Calculated properties

SrMnO2 in I-42d by r2SCAN+U → largest atomic moment 4.00 μB, magnetisation 0.00 T, lead of parallel spins over the best other order -60.2 meV per magnetic atom
Y2FeScO6 in R3 by r2SCAN+U → largest atomic moment 3.99 μB, magnetisation 0.00 T, lead of parallel spins over the best other order -1.9 meV per magnetic atom
B20 FeGe by GGA-PBE → largest atomic moment 1.15 μB, magnetisation 0.48 T, size of the spin polarisation at Fermi level 81 %, lead of parallel spins over the best other order 17 meV per magnetic atom [lab value: ordered moment 1 μB (for Fe), net moment 0.5 μB/atom (on a bulk sample)]
Mn$_{4}$O$_{3}$ in I222 by r²SCAN → largest atomic moment 3.68 μB, magnetisation 0.00 T, lead of parallel spins over the best other order -368.3 meV per magnetic atom
VTcBr$_{6}$ in P$\bar{3}$1m by r2SCAN+U+rVV10 → largest atomic moment 2.57 μB, magnetisation 0.30 T
EuAsO$_{2}$I in Cmcm by r²SCAN → largest atomic moment 6.75 μB, magnetisation 0.79 T, lead of parallel spins over the best other order 2 meV per magnetic atom
MnHfO3 in R32 by r²SCAN → largest atomic moment 4.09 μB, magnetisation 0.00 T, lead of parallel spins over the best other order -53 meV per magnetic atom
BiNiO3 in R3c by r2SCAN+U → largest atomic moment 1.42 μB, magnetisation 0.20 T, size of the spin polarisation at Fermi level 100 % [lab value: BiNiO3 (P-1): ordered moment 1.76 μB (for Ni, 5 K, neutron powder diffraction)]
OsIF5 in C2/m by r²SCAN → largest atomic moment 1.30 μB, magnetisation 0.00 T, lead of parallel spins over the best other order -10 meV per magnetic atom
Li$_{10}$Ag$_{2}$O$_{7}$ in I$\bar{4}$m2 by r²SCAN → largest atomic moment 0.20 μB, magnetisation 0.00 T, size of the spin polarisation at Fermi level 0.0 %, lead of parallel spins over the best other order -19 meV per magnetic atom
Sr$_{2}$CoSbO$_{6}$ in P$\bar{1}$ by r2SCAN+U → largest atomic moment 2.98 μB, magnetisation 0.00 T, lead of parallel spins over the best other order -51 meV per magnetic atom
Na$_{2}$MnO$_{4}$ in Fddd by r2SCAN+U → largest atomic moment 0.83 μB, magnetisation 0.00 T, lead of parallel spins over the best other order -4 meV per magnetic atom
CsMn$_{2}$Zn$_{2}$As$_{3}$ in P4mm by r²SCAN → largest atomic moment 3.97 μB, magnetisation 0.00 T, lead of parallel spins over the best other order -401 meV per magnetic atom
HgCrF$_{6}$ in R$\bar{3}$ by r2SCAN+rVV10 → largest atomic moment 1.61 μB, magnetisation 0.00 T, lead of parallel spins over the best other order -1 meV per magnetic atom
LiV$_{2}$O$_{4}$ spinel by r2SCAN+U → largest atomic moment 1.20 μB, magnetisation 0.50 T, size of the spin polarisation at Fermi level 100 %, lead of parallel spins over the best other order 10 meV per magnetic atom
Rb$_{2}$KAgF$_{6}$ in I4/m by r²SCAN → largest atomic moment 0.96 μB, magnetisation 0.00 T, lead of parallel spins over the best other order -2 meV per magnetic atom